We ran DFT-PBE on cubic Cr₂Ta₄B [Fd3̄m] and found that its magnetic moment is 0.00 Bohr magnetons per atom.
We ran HSE06@PBE on monoclinic Ga₈Te₃Se₃S₂ [Cm] (+4.5% uniaxial strain along [010], other dimensions held) and found that its theoretical Eg is 0.88 eV.
We ran DFT-PBEsol on Y4MnFe3Si4 [P-4m2] and found that its volumetric mass density is 5.534 g/cm³, its avg. NN distance rNN is 2.518 angstrom, its cell parameter a is 3.960 angstrom, its cell length c is 13.21 angstrom and its average distance from the Y site to its first coordination shell is 2.933 angstrom.
We ran DFT-PBE on tetragonal Hf₃GeO₈ [P4̄m2] and found that its average volume per atom is 11.1 Å3/atom.
When hexagonal ordered NiS₀.₅Se₀.₅ [P6̄m2] is calculated with DFT-PBE (remark: without LO-TO splitting), the highest-frequency Γ mode without LO–TO splitting is 222 cm^-1.
We ran MACE-MPA-0+D3(BJ) (machine-learned potential) on NaBaTiNbO6 [F-43m] and found that its ΔHf is -2.95 eV per atom.
When cubic BST 50/50 [Fm3̄m] (-0.5% uniaxial strain along [110]) is calculated with DFT-PBE, the ΔE vs. the undeformed cell is 0.287 meV per atom and the longitudinal stress in uniaxial tension (+) or compression (−) is -1.359 GPa.
When a two-dimensional (2D) nanosheet of Bi₂Se₂Te (-0.75% biaxial strain in its plane) is calculated with PBE+D3(BJ), the ionization potential is 5.85 eV.
We ran DFT-PBE on orthorhombic In₇P₃Sb₄ [Imm2] and found that its cell parameter a is 4.491 angstrom, its lattice parameter b is 4.491 angstrom, its cell length c is 44.32 angstrom, its volumetric mass density is 5.141 g/cm³, its avg. NN distance rNN is 2.723 angstrom and its distance from indium to the closest atom in its first coordination shell is 2.638 angstrom.
We ran DFT-PBEsol on monoclinic Ni₃CoGeSi₃ [Pm] and found that its average volume per atom is 12.0 Å3/atom.
We ran PBE+U on tetragonal NiCu₂F₆ [P4₂/mnm] and found that its ΔHf is -1.98 eV per atom.
We ran DFT-PBE on tetragonal niobium monophosphide [I4₁md] (-3% biaxial strain in the (001) plane, other dimensions held) and found that its softest optical mode frequency at q = 0 (negative if unstable) is 189.4 cm^-1.
When rhombohedral Al₃BiO₆ [R3] is calculated with DFT-PBE, the Debye temperature from elastic constants is 569.0 K.
We ran DFT (LDA) on CuAu-ordered GaAs₀.₅Sb₀.₅ (+2.4% biaxial strain in the (001) plane, other dimensions held) (remark: without LO-TO splitting) and found that its highest-frequency Γ mode without LO–TO splitting is 230 cm^-1.
We ran DFT-PBEsol on monoclinic ordered Sn₀.₅Si₀.₅O₂ [P2] (-2.4% biaxial strain in the (100) plane) and found that its electron effective mass m* is 0.43 m₀.
When hexagonal NaK₅S₃ [P6̄2m] is calculated with DFT-r2SCAN, the theoretical Eg^dir is 1.888 eV.
We ran PBE+U on melilite-type MgEu₂Si₂O₇ and found that its maximum site-projected spin moment is 6.740 μB.
Measurements on WO3 (triclinic, P-1) find a density of 7.16 g/cm³. We ran DFT-PBEsol on monoclinic tungstic oxide [P2₁/c] and found that its cell parameter a is 5.342 angstrom, its lattice parameter b is 5.293 angstrom, its cell length c is 7.708 angstrom, its volumetric mass density is 7.067 g/cm³, its avg. NN distance rNN is 1.790 angstrom and its β (conventional cell) is 90.42 deg.
We ran GW (G₀W₀@PBEsol) on rhombohedral AlGa₂ScO₆ [R3] (+2.4% uniaxial strain along [0001]) and found that its theoretical Eg is 6.02 eV.
We ran DFT-PBE on cubic YNaRb₂F₆ [Fm3̄m] (on the lattice of Cs2NaYF6) and found that its VRH Poisson's ratio is 0.240, its polycrystalline longitudinal sound velocity is 3.547 km s⁻¹, its shear sound speed (polycrystalline) is 2.075 km s⁻¹ and its Debye temperature from elastic constants is 255.0 K.
We ran PET-OMAD-S (machine-learned potential) on hexagonal Ru₂Ta₄C₃N₃ [P6̄2m] (-1.5% biaxial strain in the (10-10) plane) and found that its ΔE vs. the undeformed cell is 9.727 meV per atom and its ⟨σ∥⟩ (tension positive) is -10.19 GPa.
When MnAl (τ, P4/mmm) is measured, the ordered moment is 1.94 μB (for Mn). When tetragonal manganese aluminum [P4/mmm] is calculated with revTPSS, the near-Fermi-level density of states (DOS, window half-width ≈ 0.2 eV) is 0.509 states/eV per atom, the average electron speed at the Fermi level is 4.830 10⁵ m/s, the spin polarisation in the vicinity of the Fermi level is -40.59 % and the maximum site-projected spin moment is 2.323 μB.
We ran TPSS on trigonal Al₂MgCSi [P3m1] (at 3 GPa) and found that its near-Fermi-level density of states (DOS, window half-width ≈ 0.2 eV) is 0.177 states/eV per atom.
When W2Mo2SSe7 [P3m1] (-2.4% biaxial strain in the (0001) plane, other dimensions held) is calculated with PBE+D3(BJ) (remark: doubtful), the directional harmonic mean hole mass ⟨1/mh*⟩⁻¹ is 1.315 m₀.
When rhombohedral WTaC₂ [R3̄m] (+2.4% uniaxial strain along [1-100]) is calculated with DFT-PBE (remark: doubtful: the k-mesh, or the interpolation on it, may be too coarse), the near-Fermi-level density of states (DOS, window half-width ≈ 0.2 eV) is 0.394 states/eV per atom.
When hexagonal SnIn₂NiO₆ [P6̄m2] (+3.6% biaxial strain in the (0001) plane) is calculated with PET-OMat-S (machine-learned potential), the ΔE vs. the undeformed cell is 24.62 meV per atom and the ⟨σ∥⟩ (tension positive) is 7.968 GPa.
When tetragonal Ti₂SnN₂O [I4mm] is calculated with DFT-PBE, the average volume per atom is 13.4 Å3/atom.
When rhombohedral Ta₂Si₄C₅ [R3̄m] is calculated with rVV10, the volumetric mass density is 6.980 g/cm³, the avg. NN distance rNN is 1.970 angstrom, the cell parameter a is 3.100 angstrom, the cell length c is 45.82 angstrom and the Ta-site bond length averaged over the 6 nearest neighbours is 2.333 angstrom.
We ran DFT-r2SCAN on tetragonal TiZrBa₂O₆ [P4/mmm] (+1% uniaxial strain along [001]) and found that its cell parameter a is 4.108 angstrom, its cell length c is 8.247 angstrom, its volumetric mass density is 6.081 g/cm³, its avg. NN distance rNN is 2.184 angstrom, its distance from oxygen to the closest atom in its first coordination shell is 1.960 angstrom and its d_max from O to its first coordination shell is 2.164 angstrom.
When orthorhombic Co₂MoHfSi₂ [Pmc2₁] (-0.75% biaxial strain in the (001) plane) is calculated with PET-MAD-S 1.6 (machine-learned potential), the ΔE vs. the undeformed cell is 1.698 meV per atom and the ⟨σ∥⟩ (tension positive) is -2.763 GPa.
When rhombohedral ordered PbSe₀.₅Te₀.₅ [R3̄m] is calculated with PET-OMat-S (machine-learned potential), the average volume per atom is 32.6 Å3/atom.
Experiment gives AlN (P63mc) a volume of 10.43 Å³/atom (diffraction). We ran MEAM (force field) on rock salt aluminium nitride and found that its average volume per atom is 8.6 Å3/atom.